DFT results

| Crystal | Symmetry | Case | Theory | Remark | Result | observed |
|---|---|---|---|---|---|---|
| cubic strontium fluoride | - | under biaxial strain of +0.5% in the (001) plane | PBE | doubtful | hole conductivity effective mass (directional harmonic mean) 2.278 m₀ | - |
| hexagonal EuTl2 | P63/mmc | - | PBE | doubtful | average DOS within approximately ±0.2 eV of the Fermi level 0.562 states/eV per atom; degree of spin polarisation around E_F 68.18 % | - |
| cubic iron | Im-3m | under biaxial strain of +1.6% in the (001) plane | LDA | - | crystal density 8.771 g/cm³; mean NN distance 2.395 Å; shortest center-to-vertex distance in the Fe coordination polyhedron 2.395 Å; longest Fe–X distance (X = first-shell neighbor) 2.395 Å; strain component in the direction normal to (001) -1.645 % | unstrained Fe (bcc, Im-3m): density = 7.9 g/cm³ (298 K) |
| tetragonal CsNa2Ni2F7 | I4/mmm | - | r²SCAN | - | computed gap between occupied and unoccupied bands at the sampled k-points (may overestimate the band gap, reported as 0 below 0.1 eV) 3.19 eV | - |
| indium monosulfide | - | 2D form | HSE06 | - | electron affinity (EA) 3.39 eV | - |
| orthorhombic BaPbSn2O6 | Amm2 | same cell size and shape as SrPbSn2O6 | PBE | - | mean NN distance 2.171 Å; average of the 12 shortest interatomic distances from the Ba site 2.921 Å | - |
| hexagonal Ti9Nb | P-6m2 | +3% uniaxial strain parallel to [0001] | r²SCAN | - | average DOS within approximately ±0.2 eV of the Fermi level 1.091 states/eV per atom; E_strained − E_unstrained 6.751 meV/atom; tension-positive uniaxial stress 4.541 GPa | - |
| Co2Ag2AlP | P3m1 | - | LDA | - | average DOS within approximately ±0.2 eV of the Fermi level 0.692 states/eV per atom | - |
| Ti3Al5 | P4/mmm | - | PBE | - | crystal density 3.606 g/cm³; mean NN distance 2.770 Å; a 3.917 Å; c-axis length 8.357 Å; average of the 12 shortest interatomic distances from the Ti site 2.830 Å | - |
| monoclinic HgZn3S4 | Pm | under 6 GPa pressure | PBEsol | - | a 6.243 Å; length of lattice vector b 3.753 Å; c-axis length 6.572 Å; crystal density 5.662 g/cm³; mean NN distance 2.290 Å; shortest center-to-vertex distance in the Zn coordination polyhedron 2.245 Å | - |
| SnCl4 | P2/c | - | r2SCAN+rVV10 | - | computed electronic band gap 2.72 eV | - |
| orthorhombic Ba2BiTaO6 | Pmm2 | - | r2SCAN+rVV10 | doubtful | hole conductivity effective mass (directional harmonic mean) 1.083 m₀ | - |
| monoclinic Be5ZnO6 | Cm | under biaxial strain of +2% in the (001) plane | PBE | - | computed smallest direct gap 3.972 eV | - |
| rhombohedral NaCu4Sb2 | R-3m | - | r²SCAN | - | volume 18.9 Å³/atom | - |
| monoclinic In4Al2N4AsP | Cm | +3% uniaxial strain parallel to [010] | r²SCAN | - | a 13.11 Å; length of lattice vector b 3.805 Å; c-axis length 8.705 Å; crystal density 5.370 g/cm³; mean NN distance 2.093 Å; shortest center-to-vertex distance in the As coordination polyhedron 2.371 Å | - |
| germanium selenide | - | 2D form, +1.2% uniaxial strain along the shortest lattice vector | LDA | - | electron affinity (EA) 3.74 eV | - |
| cubic LiAg7 | Fm-3m | same cell size and shape as LiPt7 | LDA | - | mean NN distance 2.723 Å; average of the 12 shortest interatomic distances from the Ag site 2.723 Å | - |
| hexagonal TbGaAs | P-6m2 | - | LDA | doubtful | average DOS within approximately ±0.2 eV of the Fermi level 2.152 states/eV per atom | - |
| tetragonal Sr2PbSnF8 | P4mm | same cell size and shape as Ba2PbSnF8 | HSE06@PBE | - | computed electronic band gap 4.45 eV | - |
| trigonal WMoSTe3 | P3m1 | +2% uniaxial strain parallel to [11-20] | PBE | - | computed smallest direct gap 0.692 eV | - |
| cubic Cr6AlSi | Pm-3 | - | PBE | - | average DOS within approximately ±0.2 eV of the Fermi level 0.733 states/eV per atom | - |
| tetragonal scandium tantalate | P-4m2 | under 3 GPa pressure | HSE06 | - | computed smallest direct gap 4.444 eV | - |
| trigonal Sn3SSe5 | P3m1 | under biaxial strain of +1% in the (0001) plane | HSE06@PBE | - | computed electronic band gap 1.01 eV | unstrained Sn3SSe5 (alloy, P-3m1): optical gap = 1.41 eV (300 K, piezoreflectance) |
| 3C-silicon carbide | F-43m | +3% uniaxial strain parallel to [110] | Vashishta (force field) | - | frequency of the lowest Γ-point optical mode (negative values denote imaginary frequencies) 834.9 cm⁻¹ | - |